Computed values

C: diamond with 1 B and 1 S added, and 4 C removed, structure e8a68d
functional: our DFT code (PBEsol)
E − E_start: -0.43 eV

cation-first Al3GaAs4/GaAs interface with GaAs under +0% strain
functional: our DFT code (r²SCAN)
remark: positive if it keeps its carrier in the second material
ΔEv: 0.346 eV
CBM offset: 0.208 eV

tetragonal BaLiPt in P4/nmm, no. 129
functional: r²SCAN+rVV10
ρ: 7.80 g/cm³
E_coh: 3.92 eV/atom
electronic density of states at the Fermi level N(EF): 0.477 per eV per atom

vacancy-ordered double perovskite Br6Cs2Sn
functional: r²SCAN
magnetic moment per atom: 0.00 μ_B/atom

orthorhombic Bi2CsF7 in Immm, no. 71
functional: r²SCAN
calculated min. direct gap: 4.25 eV

trigonal Br2Mn in P-3m1, no. 164
functional: r²SCAN+rVV10
ρ: 4.49 g/cm³
E_coh: 3.36 eV/atom
experimental value: density 4.385 g/cm³ (CdI2 type, 298 K, pycnometry in toluene), cohesive energy 209.4 kcal/mol, or 3.027 eV per atom (CdI2 type)

tetragonal CsPt2Zn2 in I4/mmm, no. 139, (101)-oriented surface
functional: r²SCAN+rVV10
surface formation energy: 0.78 J/m²

copper-doped ZnTe with a dopant concentration of 10^18.3 cm⁻³, grown at 1000 °C and anion share 1
functional: VASP (PBEsol with hybrid band edges)
remark: in holes, at the solubility limit
base-10 logarithm of the doping limit per cm³: 19.25

monoclinic O6SY2 in C2/c, no. 15
functional: r²SCAN
self-trapping energy EST of a hole: 0.83 eV
self-trapped hole level depth: 2.26 eV

ThNi in I41/amd, (001) surface, no spin
functional: PBE
E_vac − EF: 2.84 eV

tetragonal AlPrSi in I4_1md, no. 109, (105)-oriented surface
functional: r²SCAN
surface formation energy: 1.24 J/m²

LaIrSi in P4/nmm
functional: r²SCAN
mean atomic volume: 22.1 Å³/atom
experimental value: LaIrSi (P213): volume 21.47 Å³/atom (diffraction)

InP: the InP(110) surface with 2 O, 1 Si and 2 H added, structure 6083f6
functional: our DFT code (PBEsol)
E − E_start: -0.47 eV

cubic perovskite H3LiSr
functional: r²SCAN
ρ: 2.96 g/cm³
E_hull (compound itself excluded from the hull): -23 meV atom⁻¹
E_coh: 2.68 eV/atom
experimental value: density 2.877 g/cm³ (perovskite, X-ray powder diffraction)

tetragonal AgTe2Y in P-42_1m, no. 113
functional: r²SCAN+rVV10
mean atomic volume: 29.4 Å³/atom

CaCu5-type Cu5La, (0001)-oriented surface
functional: learned potential, on a structure that it relaxed and DFT didn't
ΔE_H* (MLFF energy and relaxation, not DFT-relaxed): -0.59 eV
MLIP adsorption energy of CH3 at the MLIP-relaxed geometry, without DFT relaxation: 0.51 eV
MLIP adsorption energy of H relative to that of CH3 (MLIP-relaxed structure, no DFT relaxation): -1.10 eV

WS2 grown in a hydrogen ambient (10^−3.5 bar, 900 °C, anion share 0.3) with Ta at a doping level of 10^20.23 cm⁻³ and given a post-growth anneal at 425 °C
functional: HSE06 defect energies with mass action
remark: hydrogen from H2 or its compound with the anion, whichever gives it the lower chemical potential
log10 of the free hole concentration p in cm⁻³: 19.30
log₁₀ solid solubility (cm⁻³): 20.61
chemical-potential supersaturation: -0.401 eV

Si: the Si(001) surface with 1 B, 1 Cl and 3 H added, and 1 Si removed, structure 2c2295
functional: our DFT code (PBEsol)
E − E_start: -3.00 eV

BaZnBr4 in Pnna
functional: r²SCAN
magnetic moment per atom: 0.00 μ_B/atom

Li2PdCl6 in P-31m
functional: HSE06
calculated energy band gap: 2.81 eV

hexagonal Ag2Ba in P6/mmm, no. 191, (11-20)-oriented surface
functional: r²SCAN
surface formation energy: 0.66 J/m²

orthorhombic BeSe2Zn in Pna2_1, no. 33, lithium-for-beryllium substitution
functional: the study of a defect (r²SCAN+rVV10, against HSE06's band edges)
energy of formation of the defect with the Fermi energy at the gap centre, in the growth limit that favours it: -0.36 eV

ThCr2Si2-type Pd2Sb2Sr, (116)-oriented surface
functional: r²SCAN+rVV10
E_vac − EF: 3.92 eV

double perovskite Ba2O6SbY in Fm-3m, no. 225
functional: r²SCAN
K0: 144 GPa

rhombohedral EuFSi in R-3m, no. 166, U: 5, valence: 2
functional: r²SCAN+U, with Eu²⁺ and U = 5 eV
position of the highest occupied 4f level (r2SCAN+U): -1.5 eV
lowest-lying empty 4f level position calculated with r2SCAN + Hubbard U: 9.0 eV

orthorhombic AlCNTh in Cmcm, no. 63
functional: r²SCAN+rVV10
mean atomic volume: 13.8 Å³/atom

rhombohedral Ca2MgO6Te in R-3, no. 148
functional: r²SCAN
calculated min. direct gap: 4.26 eV

Cs2CuHS2 in P21/m
functional: HSE06
calculated energy band gap: 2.74 eV

CaCu5-type Ni5Th
functional: r²SCAN
ρ: 10.60 g/cm³
E_hull (compound itself excluded from the hull): -56 meV atom⁻¹
E_coh: 5.23 eV/atom
electronic density of states at the Fermi level N(EF): 0.78 per eV per atom

solid solution of 50% SnSe in SnS, doped to 10^17 cm⁻³ with Na and to 10^16.3 cm⁻³ with Cl (growth at 450 °C, anion share 1)
functional: VASP (PBEsol with hybrid band edges)
log10 of the free hole concentration p in cm⁻³: 18.97
log₁₀ of the concentration of compensating charges in cm⁻³: 16.3
log₁₀ solid solubility (cm⁻³): 19.83
chemical-potential supersaturation: -0.144 eV

SrTh3Au2 in P4/mmm, (001) surface, another cut
functional: r²SCAN
surface formation energy: 0.99 J/m²

hexagonal Ni2PdTl3Y3 in P-6, no. 174
functional: r²SCAN
mean atomic volume: 20.9 Å³/atom